Computed values

DFT-PBEsol predicts that Pt2Si (I4/mmm) (+1.2% biaxial strain in the (110) plane) has a volume of 16 Å³ per atom. In experiments on unstrained Pt2Si (I4/mmm), the volume is 15.49 Å³/atom (diffraction).
DFT-PBEsol predicts that a sheet of ZrS2 (+2.4% uniaxial strain in its plane, at right angles to a shortest lattice vector) has a min. optical phonon freq. at Γ (imag. as negative) of 150.7 cm⁻¹.
DFT-PBE predicts that wurtzite cadmium selenide (cell parameters taken from CdS) has a mean nearest-neighbour distance of 2.568 Å and an average Se-site bond length (4 nearest neighbors) of 2.569 Å.
PET-OMat-S (machine-learned potential) gives orthorhombic Ge2IrPt (Pmc21) (-0.8% isotropic strain within the (001) plane) a volume of 16 Å³ per atom.